Computed values

Q: What does r2SCAN+D3(BJ)-ATM give for Ga substituting for B (site 2 of 3) in hP12-WB2 [P63/mmc] (1 in 32)?
A: The electronic DOS in a window of about ±0.4 eV centered on the Fermi energy is 0.265 states/eV per atom.

Q: What does WC give for Ca3Mg4(101) surface [I4/mmm, No. 139] (3.7 Å film)?
A: The workfunction is 2.14 eV.

Q: What does hybrid DFT (HSE06) give for Mg2ZrO4 [I41/amd, No. 141]?
A: The calculated max. energy gap near E_F is 6.215 eV and the calculated electronic gap between occupied and empty levels is 6.215 eV.

Q: What does DFT-LDA give for sulfur incorporated on the oxygen sublattice (S_O) (next to 1 Cu and 2 Ta) in CuTaO3 [C2/m, No. 12] (4.17% S)?
A: The calculated max. energy gap near E_F is 1.443 eV and the calculated electronic gap between occupied and empty levels is 1.443 eV.
As measured, undoped CuTaO3 (R-3c) has a band gap of 2.23 eV (powder, diffuse reflectance).

Q: What does rev-vdW-DF2 give for SrMg4 [I4/m, No. 87] (remark: doubtful: it includes the strain energy of another functional's geometry)?
A: The heat of formation is -0.04 eV atom⁻¹.

Q: What does SG4 give for a neutral Au-on-Cu antisite (site 1 of 7) in RhAuCu14 [Amm2] (48-atom cell)?
A: The electronic DOS in a window of about ±0.4 eV centered on the Fermi energy is 0.392 states/eV per atom.

Q: What does HISS give for AgPS(100) surface [Pnma, No. 62] (17.7 Å film)?
A: The calculated min. direct gap is 1.462 eV.

Q: What does OFR2 give for rhenium incorporated on the tungsten sublattice (Re_W) in UWC2 [Pnma, No. 62] (25% Re)?
A: The electronic DOS in a window of about ±0.4 eV centered on the Fermi energy is 1.066 states/eV per atom.

Task: estimate the EAM (force field) result for PtNi2Cu3(0001) surface [R-3m, No. 166] (6.3 Å film).
Answer: surface energy σ 2.05 J m⁻²

Q: What does DFT (PBEsol) give for YTiIr2Al [I-4m2, No. 119]?
A: The heat of formation is -0.84 eV atom⁻¹.

Q: What does DFT (r2SCAN) give for Ba2Pt2Al(10-10) surface [R-3m, No. 166] (3.8 Å film) (remark: doubtful: the cells may differ in a second way, such as a distortion that only some of them made, so their differences needn't come from the stated change)?
A: The workfunction is 2.35 eV.

Q: What does DFT (PBEsol) give for Zr3MoZn2 [Cmmm, No. 65]?
A: The electronic DOS in a window of about ±0.4 eV centered on the Fermi energy is 0.781 states/eV per atom, the shear modulus (VRH average) is 41.20 GPa, the E_Hill is 111.5 GPa, the highest phonon frequency at q = 0 for the cell used in the calculation is 216.2 1/cm, the Hill-averaged Poisson ratio is 0.354 and the isotropic aggregate V_P is 4.858 km/s.

Q: What does hybrid DFT (HSE06) give for Ga3Al2As3Sb2(010) surface [Cm, No. 8] (4.1 Å film)?
A: The E_vac − E_VBM is 5.58 eV.

Q: What does DFT (r2SCAN) give for copper incorporated on the gold sublattice (Cu_Au) in Sr2Au2Bi [P4/mbm, No. 127] (1 in 12)?
A: The electronic DOS in a window of about ±0.4 eV centered on the Fermi energy is 0.494 states/eV per atom.

Q: What does DFT (r2SCAN) give for magnesium incorporated on the indium sublattice (Mg_In) (6-fold site) in Pt2In3 [P-3m1, No. 164] (1 in 18)?
A: The electronic DOS in a window of about ±0.4 eV centered on the Fermi energy is 0.228 states/eV per atom.

Task: estimate the DFT (PBEsol) result for ruthenium incorporated on the iron sublattice (Ru_Fe) in FeCo3 [P-3m1, No. 164] (12.5% Ru).
Answer: electronic DOS in a window of about ±0.4 eV centered on the Fermi energy 1.189 states/eV per atom, spin polarization ratio near the Fermi energy -16.48 %, total magnetic moment per cell 32.73 μB and highest spin moment of any atom 1.603 μB